How well do first-principles methods describe Tl2C2O4 (P21/c)?

Volume
- calculated, r2SCAN+rVV10: 15.25 Å³/atom
- calculated, r²SCAN: 16.11 Å³/atom
- measured: 15.88 Å³/atom (296 K, diffraction)